Crystal & Space group & System & lab value & Theory & Remark & Result \\
\hline
Fe13Co3 & P4/mmm & - & - & DFT-r2SCAN & - & maximum on-site magnetic moment 2.84 Bohr magnetons; magnetization 2.52 T; absolute DOS spin polarization at E_F 47 %; energy advantage of parallel spin alignment over the best alternative arrangement 195 meV per magnetic atom \\
dilithium tetrachlorocuprate(II) & Imma & - & - & DFT-HSE06 & - & calculated E_g (direct) 2.00 eV \\
B2Co3Mn (110) surface & Fmm2 & - & - & DFT-r2SCAN & - & E_vac − E_F 4.35 eV \\
Ag8B7BeGdHg15Se32 & P2 & - & - & r²SCAN+rVV10 & - & cell volume per atom 23.7 A^3/atom \\
AgAu2 (01-12) surface & P-3m1 & - & - & DFT-r2SCAN & - & specific surface energy 0.96 J m⁻² \\
alpha-dicesium molybdate & Pnma & - & - & r²SCAN, an upper bound & - & stabilisation energy of the polar phase relative to the non-polar reference 0.0 meV/atom; ferroelectric switching barrier 0.0 meV/atom \\
Rb2CdZnH2Te2 & P21/m & - & - & an optimally tuned hybrid (PBE-based, with a spin-orbit correction) & - & min. direct gap minus E_g (optimally tuned hybrid DFT) 0.03 eV \\
Sr6HfO8 & Fm-3m & - & - & an optimally tuned hybrid with spin-orbit coupling & - & calculated energy gap 6.18 eV \\
La2O4Zn & P42/ncm & element: O, temperature: 1200, vacancies: 2 & - & PET-MAD corrected by r²SCAN+U, by classical dynamics & - & log₁₀ D*(O) (value or upper bound, 1200 K, 2% O vacancies, MD with a DFT-corrected MLIP) -6.26 cm²/s; logarithm of the oxygen ion conductivity (or its upper limit) at 1200 K with 2% vacancies on the oxygen sublattice -0.66 log₁₀ of S/cm; activation energy for O diffusion with 2% O vacancies from MD with a DFT-corrected potential 1.06 eV \\
iron diarsenide & Pnnm & - & volume = 15.23 Å³/atom (diffraction) & r²SCAN+rVV10 & - & cell volume per atom 15.0 A^3/atom \\
MgN4Re2 & Cmc21 & - & - & DFT-HSE06 & - & calculated energy gap 1.04 eV \\
Ba2Pt (101) surface & Pnma & - & - & DFT-r2SCAN & - & E_vac − E_F 2.40 eV \\
AuHf15NbO48Ti7 & Cmm2 & - & - & DFT-r2SCAN & - & E_form -3.42 eV per atom \\
Cs2PdTe2 & C2/m & - & - & HSEsol & - & E_form -0.99 eV per atom \\
As7Cu4O24Te & Pmm2 & - & - & DFT-r2SCAN & - & E_form -1.02 eV per atom \\
Ba2Ca3N6Si2 & C2/m & - & - & DD-r²SCANH with spin-orbit coupling & - & lowest direct band-to-band transition energy minus band gap in DD-r2SCANH 0.15 eV \\
F48LiNa15Rh8 (0001) surface & P3 & different surface termination & - & DFT-r2SCAN & may be polar & specific surface energy 0.36 J m⁻² \\
P2ScZr & P4/nmm & - & - & r²SCAN+rVV10 & - & modulus of rigidity (G) 82 GPa; E-modulus 201 GPa \\
N5Zr4 (100) surface & Cmcm & - & - & DFT-r2SCAN & - & specific surface energy 2.52 J m⁻² \\
CaCu2Ga2 (112) surface & I4/mmm & - & - & DFT-r2SCAN & - & E_vac − E_F 3.88 eV \\
RuPtBi6 & Pmn21 & - & - & DFT-r2SCAN & - & density ρ 11.37 g/cc; energy above the convex hull of competing phases 89 meV/atom; cohesive energy 3.22 eV per atom; DOS at E_F 0.48 per eV per atom \\
AlB2O6Y & R-3 & - & - & an estimate of Ce³⁺'s light (PBEsol ΔSCF and a learned potential's force constants, scaled to measurement) & - & estimated E_em (Ce³⁺, 5d→4f) 3.64 eV \\
cerium gallate & Pnma & - & - & DFT-r2SCAN & the magnetic order is undecided & magnetization M 0.20 μ_B/atom \\
GaVO4 & C2221 & - & - & DFT-r2SCAN & - & cell volume per atom 18.2 A^3/atom \\